BiTe2 in P4/nmm, no spin; r2SCAN; cell volume per atom 31.9 A^3/atom
LiMn2P2 in #115; r2SCAN; cell volume per atom 17.9 A^3/atom
Ba3Ca2Ge3 in #121; r2SCAN; cell volume per atom 33.7 A^3/atom
PbTiO3 in #99; LDA; cell volume per atom 12.1 A^3/atom [expt.: volume = 12.63 Å³/atom (diffraction)]
Cs2BiSb in #19; r²SCAN+rVV10; cell volume per atom 47.9 A^3/atom
La2N in #166; r2SCAN; cell volume per atom 26.6 A^3/atom
NbO2F in #4; r²SCAN+rVV10; cell volume per atom 14.4 A^3/atom
GeIBr in #62; r²SCAN+rVV10; cell volume per atom 32.4 A^3/atom
AgYTe2 in #156; r2SCAN; cell volume per atom 31.9 A^3/atom
Hf2NiP in #38; PBEsol; cell volume per atom 15.8 A^3/atom
CClF3 in #36; rev-vdW-DF2; cell volume per atom 17.0 A^3/atom
SrAcClF4 in #160; r²SCAN+rVV10; cell volume per atom 17.6 A^3/atom
Ca2Si2I in #194; r²SCAN+rVV10; cell volume per atom 25.0 A^3/atom
perovskite PrScO3; LDA; cell volume per atom 12.6 A^3/atom [expt.: volume = 13.01 Å³/atom (298 K, diffraction)]
GaSbO4 in #13; HSE06; cell volume per atom 10.5 A^3/atom
Na2PdCl4 in #123; r2SCAN; cell volume per atom 24.0 A^3/atom [expt.: Na2PdCl4 (P4/ncc): volume = 24.56 Å³/atom (diffraction)]
antifluorite K2O in #225; vdW-DF-cx; cell volume per atom 21.5 A^3/atom [expt.: volume = 22.22 Å³/atom (diffraction)]
HgF2 in Fm-3m; r2SCAN; cell volume per atom 14.2 A^3/atom [expt.: volume = 14.17 Å³/atom (diffraction)]
LiPdH2 in #166; r2SCAN; cell volume per atom 8.9 A^3/atom
KSr3BiO6 in #15; r2SCAN; cell volume per atom 16.5 A^3/atom
Li2SeCl6 in #1; r²SCAN+rVV10; cell volume per atom 22.4 A^3/atom
LiSbP2Se6 in P21/c; r²SCAN+rVV10; cell volume per atom 24.4 A^3/atom
AsSeI in Pnma; rev-vdW-DF2; cell volume per atom 28.9 A^3/atom [expt.: AsSeI (P21/c): volume = 30.09 Å³/atom (diffraction)]
LiWH4 in #141; r2SCAN; cell volume per atom 6.8 A^3/atom